rhombohedral Sn$_3$Ge$_7$ (R3m, rhombohedral), +1.5% (0001) biaxial strain by GGA-PBEsol → N(E) within ~0.2 eV of E$_F$ 0.107 states/eV per atom, strain energy 4.542 meV atom⁻¹, average in-plane normal stress (+ tensile, − compressive) 1.627 GPa
CSiO4 (P-3m1) by SevenNet-l3i5 (machine-learned potential) → formation energy -1.35 eV per atom
orthorhombic Pb$_3$SnTi$_2$O$_9$ (Cmmm, orthorhombic) by LDA → formation energy -2.35 eV per atom
Zr2FeBiTe2 (P-4m2), +1.5% biaxial strain in the (001) plane by GGA-PBEsol → mean atomic volume 22.5 A^3/atom
TiMoCoAl (Pmmm), +1.5% biaxial strain in the (010) plane by EAM (force field) (remark: doubtful: it relaxed to a cell whose proportions differ from the given one's by over 8%) → lowest optical phonon frequency at Γ (imaginary shown as negative) 60.35 cm^-1
hexagonal B$_4$N$_3$P (P$\bar{6}$m2, hexagonal) by PBE+D3(BJ) → calculated direct gap E$_g$,dir 0.272 eV
ZnIn (P-6m2), on the lattice of CdIn by GGA-PBE (remark: without LO-TO splitting) → highest optical phonon frequency at Γ 74 cm^-1
orthorhombic tridymite (SiO2) (C2221) by GGA-PBE → mean atomic volume 14.8 A^3/atom; vs measured: volume 15.08 Å³/atom (diffraction)
monoclinic SnSi$_3$O$_8$ (P2/m, monoclinic) by PBEsol+D3(BJ) → average electron effective mass 0.41 m_e
orthorhombic BaSrRu$_2$O$_6$ (Amm2, orthorhombic), under uniaxial strain of +1% in the [100] direction by SevenNet-0 (machine-learned potential) → strain energy 0.661 meV atom⁻¹, uniaxial stress (tension positive) 1.584 GPa
monoclinic In$_2$GeSiO$_7$ (Cm, monoclinic), under uniaxial strain of -3% in the [100] direction by GGA-PBEsol → longest In–X distance (X = first-shell neighbor) 2.282 Å, mean strain normal to the load axis 1.032 %
rhombohedral Na$_2$BiSbO$_6$ (R3, rhombohedral) by GGA-PBE (remark: doubtful) → direction-averaged hole mass m$_h$ (harmonic mean) 6.258 m_e